| Formula | Space group | System | Theory | Remark | Atomic volume [Å³ per atom] | measured |
|---|---|---|---|---|---|---|
| PtNiAl3 | P3m1 | - | r²SCAN | - | 14.8 | - |
| VZrS2Te2 | P-6m2 | - | rVV10 | - | 23.0 | - |
| N₆TiZr₅ | C2/m, no. 12 | - | PET-MAD-S 1.6 (machine-learned potential) | - | 11.8 | - |
| HfZr2SiO8 | Pmmm | - | MACE-MPA-0 (machine-learned potential) | - | 11.9 | - |
| Cu₂LaSn₂ | P4/nmm, no. 129 | +4.5% [001] uniaxial strain | r²SCAN | - | 21.8 | unstrained Cu2LaSn2 (P4/nmm): volume = 20.94 Å³/atom (diffraction) |
| BaSrZr2O6 | P4/mmm | - | SevenNet-0+D3(BJ) (machine-learned potential) | - | 14.9 | - |
| Al₂SeTe | P6₃mc, no. 186 | - | rev-vdW-DF2 | - | 28.2 | - |
| Cr2O3 | R-3c | - | GGA-PBEsol | - | 9.3 | volume = 9.65 Å³/atom (diffraction) |
| Cd₄KP₃ | R-3m, no. 166 | (0001) in-plane biaxial strain of -1.5% | PET-OMAD-S (machine-learned potential) | - | 23.3 | unstrained Cd4KP3 (R-3m): volume = 24.20 Å³/atom (200 K, diffraction) |
| delta-NW | - | - | GGA-PBE | - | 10.4 | volume = 10.23 Å³/atom (diffraction) |
| Ga₂SeTe | P-6m2, no. 187 | P-6m2-type order, 30% pairs of dissimilar atoms | SevenNet-l3i5+D3(BJ) (machine-learned potential) | - | 27.8 | - |
| TiPtNi2Si4 | Pm | -0.75% uniaxial strain along [001] | PET-OMat-S (machine-learned potential) | doubtful: it relaxed to a cell whose proportions differ from the given one's by over 8% | 13.8 | - |